Compound, Space group, Case, experiment, Functional, Remark, Result
AgCuAs2Se2, Pmn21, -, -, r2SCAN+D4, -, calculated band gap 0.00 eV
ordered Si0.5Sn0.5, No. 187, -, -, GFN1-xTB (tight binding), -, shear modulus (Hill average) 23.92 GPa; Young's modulus (Hill average) 64.33 GPa; elastic constant C11 105.8 GPa; elastic constant C12 55.77 GPa; elastic constant C13 47.75 GPa; elastic constant C33 108.0 GPa
wurtzite GaP, P63mc, -, GaP (F-43m): volume = 20.24 Å³/atom (diffraction), SCAN, -, volume 20.2 Å³ per atom
Na2CuClBr2, P3m1, -, -, GW (G0W0@PBE), -, calculated band gap 2.73 eV
fcc Fe, Fm-3m, -, "bulk modulus = 127 GPa (fcc, zero-pressure value from linear pressure fit, synchrotron X-ray diffraction)", MACE-MPA-0 (machine-learned potential), not the ground state, bulk modulus 63 GPa
bcc elemental rubidium, -, -, "volume = 88.23 Å³/atom (77 K, diffraction)", RPBE, -, volume 100.7 Å³ per atom
BiTiO3, R3m, -, -, r²SCAN, -, density of states within about 0.2 eV of the Fermi level 0.600 states/eV per atom
AgAuI2, No. 156, -, -, PBE0@PBE, -, calculated smallest direct gap 2.362 eV
lead zirconium oxide (PbZrO3), No. 38, +1.6% biaxial strain in the (010) plane, unstrained PbZrO3 (Amm2): volume = 14.36 Å³/atom (diffraction), DFT-LDA, -, volume 14.3 Å³ per atom
CdZnSSe, No. 160, -, -, rSCAN, doubtful: it includes the strain energy of another functional's geometry, energy of formation -0.77 eV per atom
FeCoPtNi, Pmmm, +4.5% shear strain between [010] and [100], -, GGA-PBE, -, calculated band gap 0.00 eV
HfSnSe2Te2, No. 6, +2.4% biaxial strain in the (100) plane, -, rVV10, -, density of states within about 0.2 eV of the Fermi level 0.332 states/eV per atom
MgZn4O5, R3m, at 10 GPa, -, GGA-PBE, -, hole mass (harmonic mean over directions) 0.570 m_e
rutile tin(IV) oxide, No. 136, +1.5% biaxial strain in the (110) plane, unstrained SnO2 (P42/mnm): band gap = 3.47 eV (298 K), HSE, -, calculated band gap 2.12 eV
BaPd2, No. 227, on the lattice of CaPd2, -, PET-OMat-S (machine-learned potential), -, lowest optical phonon at the zone centre (negative if imaginary) 89.20 cm⁻¹
Co2PAs, Pmc21, "-3.6% biaxial strain in the (001) plane, other dimensions held", -, GGA-PBEsol, -, mean distance to the nearest neighbour 2.201 Å; shortest distance from As to its first shell of neighbours 2.246 Å; longest distance from As to its first shell of neighbours 2.330 Å
W2MoSi6, No. 21, -0.75% biaxial strain in the (001) plane, -, GGA-PBEsol, without LO-TO splitting, top optical phonon 422 cm⁻¹
Cs2KInI6, No. 225, -, -, GGA-PBEsol, -, volume 46.9 Å³ per atom
Sn4Ge4Te9S3, P1, -4.5% uniaxial strain along [100], -, GLLB-SC, -, calculated smallest direct gap 0.502 eV
MoVTe4, No. 187, -, -, GGA-PBE, -, density of states within about 0.2 eV of the Fermi level 0.249 states/eV per atom; spin polarisation near the Fermi level -28.41 %; largest spin moment on one atom 0.875 μB
GaAl2Sb3, No. 156, -, -, GW (G0W0@PBE), -, calculated band gap 0.81 eV
InTlBi2, No. 156, at 1.5 GPa, -, RPBE, -, density of states within about 0.2 eV of the Fermi level 0.069 states/eV per atom
zinc germanium dinitride (ZnGeN2), No. 160, +0.75% shear strain between [11-20] and [1-100], "unstrained ZnGeN2 (Pna21): highest zone-centre phonon = 785.9 cm⁻¹ (single crystal, polarized micro-Raman)", revPBE+D3(BJ), without LO-TO splitting, top optical phonon 754 cm⁻¹
ordered WSe1.5S0.5, No. 8, -, -, r2SCAN+D3(BJ), -, lattice constant a 11.32 Å; lattice constant b 6.532 Å; lattice constant c 7.489 Å; density 8.810 g/cm³; mean distance to the nearest neighbour 2.466 Å; β of the conventional cell 119.9 °